Simulation summary

InB3N2As2 in P-6m2, No. 187 was studied in rev-vdW-DF2, where its volume equals 17.6 Å³ per atom.

Within rev-vdW-DF2, ReW2S2Se4 in P3m1, No. 156 is found to have a volume of 20.5 Å³ per atom.

Within DFT-r2SCAN, Sc6P4SeS in C2, No. 5 is found to have a volume of 18.9 Å³ per atom.

Within DFT-PBEsol, AuRh7 in Fm-3m, No. 225 (+1.2% axial strain in the [110] direction) is found to have a volume of 14.0 Å³ per atom.

Within DFT-PBEsol, Al5P2AsSb2 in P1, No. 1 (remark: doubtful: it relaxed to a cell whose proportions differ from the given one's by over 8%) is found to have a volume of 24.1 Å³ per atom.

V4GaGeC2 in P-6m2, No. 187 was studied in MACE-MPA-0 (machine-learned potential), where its volume equals 11.9 Å³ per atom.

Within MACE-MPA-0 (machine-learned potential), KRbU2O6 in Fm-3m, No. 225 (+2% axial strain in the [111] direction) is found to have a volume of 16.6 Å³ per atom.

KNa2P in Pmmn, No. 59 was studied in SCAN+rVV10, where its volume equals 27.4 Å³ per atom.

CaPb2S3 in I4/mmm was studied in optB88-vdW, where its volume equals 25.6 Å³ per atom.

Ca2LaInS4 in P2/m, No. 10 ((001)-plane biaxial strain: +2.4%) was studied in DFT-r2SCAN, where its volume equals 26.2 Å³ per atom.

CdHg2S2Se in Cmc21 was studied in GAM, where its volume equals 29.2 Å³ per atom.

Co8Pt in I4/mmm, No. 139 (+1% axial strain in the [110] direction) was studied in MEAM (force field), where its volume equals 11.7 Å³ per atom.

MnBiO3 in Pm-3m was studied in DFT-PBEsol, where its volume equals 11.4 Å³ per atom.

Within MACE-MPA-0 (machine-learned potential), Zr2MnRh in Immm, No. 71 is found to have a volume of 17.2 Å³ per atom.

Within DFT-PBEsol, Ca3Y in Cmmm, No. 65 is found to have a volume of 37.1 Å³ per atom.

Ru7Rh in P-6m2, No. 187 was studied in GFN1-xTB (tight binding), where its volume equals 14.1 Å³ per atom.

Within DFT-PBEsol, Pd3Cu2 in R-3m, No. 166 is found to have a volume of 13.4 Å³ per atom.

Fe2IrB3 in R32, No. 155 was studied in DFT-PBEsol, where its volume equals 8.8 Å³ per atom.

Ta4Mn in I4/m was studied in MACE-MPA-0 (machine-learned potential), where its volume equals 16.6 Å³ per atom.

Within DFT-r2SCAN, InGa2BSb4 in P-4m2, No. 115 is found to have a volume of 27.4 Å³ per atom.

La3Al2In4 in C2/m, No. 12 was studied in HSEsol, where its volume equals 26.0 Å³ per atom.

Within DFT-PBEsol, TlPtAsO6 in P312 is found to have a volume of 11.8 Å³ per atom.

Within DFT-r2SCAN, Sc3SiS2 in Immm (+1% biaxial strain in the (001) plane) is found to have a volume of 19.0 Å³ per atom.

Within DFT-PBEsol, BaNiO2 in P3121, No. 152 is found to have a volume of 15.8 Å³ per atom. In experiments on BaNiO2 (Cmcm), the volume is 15.58 Å³/atom (diffraction).

Within DFT-r2SCAN, Nb4Cu3Rh in Pmmm, No. 47 is found to have a volume of 15.0 Å³ per atom.

nitrogen in P63/mmc, No. 194 ((0001)-plane biaxial strain: -2%) was studied in r2SCAN+D3(BJ) (remark: doubtful: two programs disagree under rev-vdW-DF2), where its volume equals 19.5 Å³ per atom.

Ni3Cu4 in R3m, No. 160 was studied in DFT-PBEsol, where its volume equals 10.9 Å³ per atom.

Within SevenNet-0 (machine-learned potential), Na2MgZnF6 in R3, No. 146 is found to have a volume of 12.5 Å³ per atom.

Y4SnN5 in I4/m, No. 87 was studied in PET-MAD-S 1.6 (machine-learned potential), where its volume equals 14.6 Å³ per atom.

TaAl8 in I4/mmm was studied in HISS+SOC, where its volume equals 16.1 Å³ per atom.

Li2HgSiSe4 in Ama2, No. 40 was studied in PET-OMAD-S (machine-learned potential), where its volume equals 23.9 Å³ per atom.

Within PET-OMat-S (machine-learned potential), Co2TaSi2 in I4/mmm (+2.4% biaxial strain in the (100) plane) is found to have a volume of 13.1 Å³ per atom.